Computed values

Task: estimate the r2SCAN+rVV10 result for rhombohedral ordered ScSe₀.₂S₀.₈ [R-3m, #166].
Answer: volume 18.0 Å³ per atom

Task: estimate the optB86b-vdW result for RbInO [C2/m].
Answer: volume 24.6 Å³ per atom

Task: estimate the r2SCAN result for orthorhombic CuNi₂Zr₂ [Immm, #71].
Answer: volume 15.4 Å³ per atom

Task: estimate the r2SCAN result for cubic Ca₆HfO₈ [Fm-3m, #225].
Answer: volume 14.4 Å³ per atom

Task: estimate the r2SCAN result for rhombohedral Ga₂O₅Zn₂ [R3m, #160].
Answer: volume 10.9 Å³ per atom

Task: estimate the r2SCANh result for tetragonal As₁₁BiGa₁₆P₄ [I-42m, #121].
Answer: volume 22.4 Å³ per atom

Q: What does r2SCAN+rVV10 give for orthorhombic ClORb₃ [Pnma, #62]?
A: The volume is 30.3 Å³ per atom.

Q: What does r2SCAN+rVV10 give for rhombohedral Al₂Bi₂Cd₃Te₃ [R3m, #160]?
A: The volume is 33.4 Å³ per atom.

Task: estimate the r2SCAN result for Hf2Ti3Ge3 [P63/mcm].
Answer: volume 17.7 Å³ per atom

Task: estimate the r2SCAN result for tetragonal B₂CoFe₄Si [I4/mcm, #140].
Answer: volume 9.7 Å³ per atom

Task: estimate the r2SCAN result for monoclinic Cr₇N₁₆Os [Pm, #6].
Answer: volume 8.1 Å³ per atom

Task: estimate the r2SCAN result for Zr26AuP27 [Fm-3m].
Answer: volume 18.6 Å³ per atom

Q: What does r2SCAN give for hexagonal Pt₅Y₃ [P-62m, #189]?
A: The volume is 20.2 Å³ per atom.

Q: What does r2SCAN give for orthorhombic RhSc₃Si₃ [Pnma, #62]?
A: The volume is 17.1 Å³ per atom.

Q: What does r2SCAN+rVV10 give for PdSnSe [P213]?
A: The volume is 20.9 Å³ per atom.

Q: What does r2SCAN0 give for cubic Mg₇O₃₂PbSc₁₆ [P-43m, #215]?
A: The volume is 12.1 Å³ per atom.

Task: estimate the r2SCAN+D4 result for PrTh [R-3m].
Answer: volume 33.8 Å³ per atom

Q: What does r2SCAN+rVV10 give for tetragonal CsRbSe [P4/nmm, #129]?
A: The volume is 41.2 Å³ per atom.

Task: estimate the r2SCAN result for hexagonal Ir₃Zr₅ [P6₃/mcm, #193].
Answer: volume 19.3 Å³ per atom
Measurements on Ir3Zr5 (P6122) find a volume of 20.09 Å³/atom (diffraction).

Task: estimate the r2SCAN result for hexagonal Pt₃Y₅ [P6₃/mcm, #193].
Answer: volume 23.9 Å³ per atom

Q: What does r2SCAN give for Hf4O [Pm-3m] (no spin)?
A: The volume is 18.2 Å³ per atom.

Task: estimate the r2SCAN result for tetragonal Cd₂PmSn [P4/mmm, #123].
Answer: volume 24.8 Å³ per atom

Task: estimate the HSEsol result for tetragonal Al₂SiTe [I-42d, #122].
Answer: volume 25.9 Å³ per atom

Task: estimate the r2SCANh result for tetragonal Ag₆O₈SSi [I4₁/amd, #141].
Answer: volume 13.6 Å³ per atom
In the lab, it shows a volume of 13.75 Å³/atom (diffraction).

Task: estimate the r2SCAN result for B2 AlPd.
Answer: volume 14.2 Å³ per atom

Q: What does r2SCAN give for orthorhombic Cs₂GaLi₃O₄ [Ibam, #72]?
A: The volume is 14.9 Å³ per atom.

Task: estimate the r2SCAN result for trigonal C₂Ti₃ [P-3m1, #164].
Answer: volume 12.1 Å³ per atom

Task: estimate the r2SCAN result for ScTa(AsO4)2(SO4) [Cc].
Answer: volume 15.6 Å³ per atom

Q: What does r2SCAN give for monoclinic CaGa₂O₄ [P2₁, #4]?
A: The volume is 13.5 Å³ per atom.
In experiments on CaGa2O4 (P21/c), the volume is 13.29 Å³/atom (diffraction).

Q: What does r2SCANh give for triclinic GaIr₆O₃₆Sc₁₇ [P1, #1]?
A: The volume is 11.6 Å³ per atom.

Q: What does r2SCAN+rVV10 give for orthorhombic Ba₅Ga₄Se₁₀ [Fmm2, #42]?
A: The volume is 28.3 Å³ per atom.

Task: estimate the r2SCAN result for cubic Sb₃Zr₄ [I-43d, #220].
Answer: volume 23.0 Å³ per atom